First-principles data

When ZrVF6 in Fm-3m is calculated with r2SCAN, the density is 3.15 g/cm³, the energy above competing phases is -1 meV/atom and the cohesive energy is 5.62 eV/atom.

We ran r2SCAN on tetragonal KO6SbW in P4/nmm, tetragonal and found that its density is 6.27 g/cm³, its energy above competing phases is 108 meV/atom and its cohesive energy is 5.12 eV/atom. Experiment gives KO6SbW (pyrochlore-related, Fd-3m) a density of 5.4886 g/cm³ (powder, calculated from X-ray cell).

When TlLuSe2 in R-3m is calculated with HSEsol, the calculated band gap is 1.37 eV.

We ran r2SCAN+U on orthorhombic GdFeO3 (gadolinium ferrite) in Pnma, orthorhombic and found that its largest atomic moment is 6.85 μB, its magnetisation is 0.00 T and its lead of parallel spins over the best other order is -113 meV per magnetic atom. Experiment gives it a saturation magnetisation of 0.0094 T (orthoferrite, weak net moment).

We ran HSEsol on tetragonal MgGa2Se4 (magnesium gallium selenide) in I-4, tetragonal and found that its calculated band gap is 2.92 eV. As measured, it has a band gap of 2.96 eV (defect chalcopyrite-like, tetragonal, powder, 300 K, UV-Vis-NIR diffuse reflectance).

When monoclinic Bi2Te3 (bismuth(III) telluride) in C2/m, monoclinic is calculated with r2SCAN+rVV10, the energy of formation is -0.20 eV/atom. Experimentally, Bi2Te3 (R-3m) has a formation enthalpy of -77.4 kJ/mol, or -0.16 eV/atom (298 K).

When tetragonal Cu2MoTi3Zr2 in P4mm, tetragonal is calculated with r2SCAN+rVV10, the volume is 16.8 Å³/atom.

We ran PBEsol on FeV2S4 in C2/m and found that its largest atomic moment is 0.91 μB, its magnetisation is 0.00 T, its size of the spin polarisation at Fermi level is 0.0 % and its lead of parallel spins over the best other order is -19 meV per magnetic atom.

We ran r2SCAN on cubic CaNaRh4 in F-43m, cubic and found that its energy of formation is -0.12 eV/atom.

When rhombohedral PbTe3Tl4 in R-3m, rhombohedral is calculated with HSE06, the bulk modulus in HSE06 is 15 GPa, the shear modulus in HSE06 is 10 GPa and the Young's modulus in HSE06 is 25 GPa.

We ran r2SCANh on tetragonal Ba2F2Te in I4/mmm, tetragonal and found that its energy of formation is -3.41 eV/atom.

When CrMoO4 in C2/m is calculated with r2SCAN, the volume is 10.3 Å³/atom.

We ran PBE on monoclinic Cs3BiCl6 (cesium hexachlorobismuthate(III)) in P21/c, monoclinic and found that its density is 3.32 g/cm³, its energy above competing phases is 8 meV/atom and its cohesive energy is 3.02 eV/atom. In experiments on Cs3BiCl6 (C2/c), the density is 3.64 g/cm³ (298 K).

When FeO in Immm is calculated with r2SCAN+U+rVV10, the density is 5.90 g/cm³ and the energy above competing phases is 18 meV/atom. Experimentally, FeO (Fm-3m) has a density of 5.8 g/cm³ (293 K).

We ran HSE06 on cubic Cu2O4Zn in Fd-3m, cubic and found that its band gap by HSE06 is 1.61 eV.

When K3Pd4F12 in P4/mmm is calculated with r2SCAN, the volume is 15.6 Å³/atom.

When V3Cr2C2H4 in I4/mmm is calculated with PBE, the largest atomic moment is 1.14 μB, the magnetisation is 0.00 T and the size of the spin polarisation at Fermi level is 0.0 %.

When tetragonal lithium metaborate is calculated with r2SCAN, the bulk modulus is 172 GPa.

When monoclinic F6LiV in C2/m, monoclinic is calculated with HSE06, the calculated band gap is 4.89 eV.

We ran r2SCAN on cubic Ru5Sc8Si3 in Pm-3m, cubic and found that its volume is 16.7 Å³/atom.

We ran r2SCAN+D4 on tetragonal LaMoO6Sb in P-421m, tetragonal and found that its density is 5.37 g/cm³ and its energy above competing phases is 58 meV/atom.

When tetragonal F2LiO2Ru in P-421m, tetragonal is calculated with r2SCAN, the largest atomic moment is 1.19 μB, the magnetisation is 0.00 T and the lead of parallel spins over the best other order is -218 meV per magnetic atom.

We ran r2SCAN on cubic K3VO4 (tripotassium vanadate) in P213, cubic and found that its electronic permittivity by r2SCAN is 2.68.

When B5H9 in I4mm is calculated with r2SCAN+rVV10, the density is 0.82 g/cm³ and the cohesive energy is 3.80 eV/atom. As measured, it has a density of 0.76 g/cm³ (tetragonal, single crystal).

When trigonal CrLiS2 in P-3m1, trigonal is calculated with r2SCAN+rVV10, the energy of formation is -1.31 eV/atom.

When tetragonal Fe2KP4 in I4/mmm, tetragonal is calculated with r2SCAN, the volume is 17.0 Å³/atom.

We ran r2SCAN on monoclinic B4CrNi3 in Pm, monoclinic and found that its net moment is 0.04 μB/atom.

We ran r2SCAN+U+V on RbCuCl3 in I4/mcm (element: Cu) and found that its mean U by linear response in r2SCAN is 6.26 eV and its mean V to the ligands by linear response in r2SCAN is 0.38 eV.

We ran r2SCAN on BiOsO4 in C2/c and found that its density is 10.13 g/cm³, its energy above competing phases is -23 meV/atom and its cohesive energy is 4.87 eV/atom.

We ran r2SCAN on hexagonal CePtSn in P63mc, hexagonal and found that its energy of formation is -1.05 eV/atom.

When KZr2AsTe2 in P63/mmc is calculated with r2SCAN, the bulk modulus is 55 GPa.

When rhombohedral Bi2Ni3S2 in R-3m, rhombohedral is calculated with r2SCAN, the density is 7.00 g/cm³, the energy above competing phases is 238 meV/atom, the cohesive energy is 3.57 eV/atom and the states at Fermi level is 0.44 per eV per atom. In experiments on Bi2Ni3S2 (parkerite, Pmc21), the density is 8.4 g/cm³.